{"formula": "MoP2", "sg": "Cmc21", "xc": "MS1", "DOS within ~0.2 eV of E_F [states/eV per atom]": 0.158, "relative energy vs. the C2/m polymorph [meV per atom]": -42.09}
{"formula": "orthorhombic MgIrSn2", "sg": "#63", "case": "-1.5% [001] uniaxial strain", "xc": "MS-PBEl", "DOS within ~0.2 eV of E_F [states/eV per atom]": 0.284}
{"formula": "orthorhombic AgCu4AuSn2", "sg": "#25", "xc": "DFT (PBEsol)", "DOS within ~0.2 eV of E_F [states/eV per atom]": 0.262}
{"formula": "tetragonal Ta8Pb", "sg": "#139", "xc": "r²SCAN+SOC", "DOS within ~0.2 eV of E_F [states/eV per atom]": 0.994}
{"formula": "tetragonal Cr7Ga", "sg": "#139", "xc": "DFT-LDA", "DOS within ~0.2 eV of E_F [states/eV per atom]": 0.853, "maximum site-projected spin moment [Bohr magnetons]": 0.000}
{"formula": "monoclinic Ti3MoSi4", "sg": "#6", "case": "(001) in-plane biaxial strain of -3%", "xc": "DFT-LDA", "DOS within ~0.2 eV of E_F [states/eV per atom]": 0.580}
{"formula": "orthorhombic ZrNiSb", "sg": "#63", "xc": "rev-vdW-DF2", "DOS within ~0.2 eV of E_F [states/eV per atom]": 0.714}
{"formula": "cubic UCo4In", "sg": "#216", "xc": "MGGAC", "remark": "doubtful", "DOS within ~0.2 eV of E_F [states/eV per atom]": 0.933, "spin polarisation near the Fermi level [%]": -34.57, "maximum site-projected spin moment [Bohr magnetons]": 2.519}
{"formula": "trigonal HfPt2Se5Te", "sg": "#156", "xc": "r²SCAN+rVV10", "remark": "doubtful: the average over energy may be far from the value at the Fermi level itself, and can even change the other way", "DOS within ~0.2 eV of E_F [states/eV per atom]": 0.104}
{"formula": "orthorhombic Cr3Al2B2", "sg": "#65", "case": "(001) in-plane biaxial strain of +2%", "xc": "r2SCAN meta-GGA", "remark": "not the ground state", "DOS within ~0.2 eV of E_F [states/eV per atom]": 0.375, "spin polarisation near the Fermi level [%]": -55.28, "maximum site-projected spin moment [Bohr magnetons]": 2.687, "energy relative to the unstrained structure [meV per atom]": 10.38, "direction-averaged in-plane stress σ_ip (positive for tension) [GPa]": 7.616}
{"formula": "cubic iron palladium (FePd)", "sg": "#221", "xc": "DFT (PBEsol)", "remark": "not the ground state", "DOS within ~0.2 eV of E_F [states/eV per atom]": 1.473, "average electron speed at the Fermi level [10⁵ m/s]": 2.786, "spin polarisation near the Fermi level [%]": -83.10, "single-crystal elastic constant C11 [GPa]": 124.2, "single-crystal elastic constant C12 [GPa]": 211.5, "single-crystal elastic constant C44 [GPa]": 84.58}
{"formula": "tetragonal Y2PdMn3Sn4", "sg": "#115", "case": "cell parameters taken from Y2PdMn3Ga4", "xc": "r2SCAN meta-GGA", "DOS within ~0.2 eV of E_F [states/eV per atom]": 0.449, "spin polarisation near the Fermi level [%]": -33.52, "single-crystal elastic constant C11 [GPa]": 131.0, "single-crystal elastic constant C12 [GPa]": 175.3, "single-crystal elastic constant C13 [GPa]": 180.3, "single-crystal elastic constant C33 [GPa]": 123.4}
{"formula": "orthorhombic Ca2CeIr", "sg": "#63", "xc": "r²SCAN+SOC", "DOS within ~0.2 eV of E_F [states/eV per atom]": 1.375, "maximum site-projected spin moment [Bohr magnetons]": 0.795, "largest magnitude of the atomic orbital moment μ_L [Bohr magnetons]": 0.164}
{"formula": "Ti2V2CN3", "sg": "Cmmm", "xc": "r2SCAN meta-GGA", "DOS within ~0.2 eV of E_F [states/eV per atom]": 0.505}
{"formula": "hexagonal MoReS4", "sg": "#187", "case": "at 1.5 GPa", "xc": "r²SCAN+rVV10", "DOS within ~0.2 eV of E_F [states/eV per atom]": 0.424, "spin polarisation near the Fermi level [%]": 52.00, "maximum site-projected spin moment [Bohr magnetons]": 0.723}
{"formula": "Mn3Si", "sg": "Fm-3m", "xc": "r²SCAN+SOC", "DOS within ~0.2 eV of E_F [states/eV per atom]": 0.453, "maximum site-projected spin moment [Bohr magnetons]": 1.703, "largest magnitude of the atomic orbital moment μ_L [Bohr magnetons]": 0.016, "measured": "ordered moment 1.72 μB (single crystal, for Mn, single-crystal neutron diffraction)"}
{"formula": "hexagonal TaRh3", "sg": "#194", "xc": "TM", "DOS within ~0.2 eV of E_F [states/eV per atom]": 0.661}
{"formula": "HfZrZn2Ga4", "sg": "I4/mmm", "case": "-0.5% biaxial strain in the (110) plane", "xc": "BLYP", "DOS within ~0.2 eV of E_F [states/eV per atom]": 0.277}
{"formula": "Ba6MgPbO2", "sg": "Fm-3m", "case": "+1% biaxial strain in the (001) plane", "xc": "r²SCAN+rVV10", "DOS within ~0.2 eV of E_F [states/eV per atom]": 0.869, "energy relative to the unstrained structure [meV per atom]": 1.100, "direction-averaged in-plane stress σ_ip (positive for tension) [GPa]": 0.517}
{"formula": "monoclinic Rh3Co4Ni", "sg": "#6", "case": "[100]–[010] shear strain: +6.75%", "xc": "DFT (PBEsol)", "DOS within ~0.2 eV of E_F [states/eV per atom]": 1.420, "spin polarisation near the Fermi level [%]": -18.36, "maximum site-projected spin moment [Bohr magnetons]": 1.745, "energy relative to the unstrained structure [meV per atom]": 11.45, "shear component of the stress tensor [GPa]": 4.763}
{"formula": "tetragonal Cd3PtAu2", "sg": "#123", "xc": "HSE03", "DOS within ~0.2 eV of E_F [states/eV per atom]": 0.260}
{"formula": "orthorhombic Ba4Ga3Ge", "sg": "#25", "xc": "WC", "DOS within ~0.2 eV of E_F [states/eV per atom]": 0.968}
{"formula": "tetragonal MnNiAl2", "sg": "#123", "xc": "DFT (PBEsol)", "DOS within ~0.2 eV of E_F [states/eV per atom]": 0.449, "average electron speed at the Fermi level [10⁵ m/s]": 4.330, "spin polarisation near the Fermi level [%]": -26.82, "maximum site-projected spin moment [Bohr magnetons]": 2.126}
{"formula": "tetragonal BaLa2O2", "sg": "#139", "case": "(110) in-plane biaxial strain of +2%", "xc": "optPBE-vdW", "DOS within ~0.2 eV of E_F [states/eV per atom]": 1.041, "energy relative to the unstrained structure [meV per atom]": 4.507, "direction-averaged in-plane stress σ_ip (positive for tension) [GPa]": 1.122}